PBEsol gives Mo2SiGe3 [Pm] (+2% biaxial strain in the (001) plane) a volume of 15.6 Å³ per atom.

PBEsol gives Pb2HfSnO6 [R3m] a volume of 13.9 Å³ per atom.

LDA gives Cd4As2S [P3m1] a volume of 27.6 Å³ per atom.

As measured, AlSb (F-43m) has a volume of 28.86 Å³/atom (diffraction). PBE gives aluminum antimonide a volume of 30.3 Å³ per atom.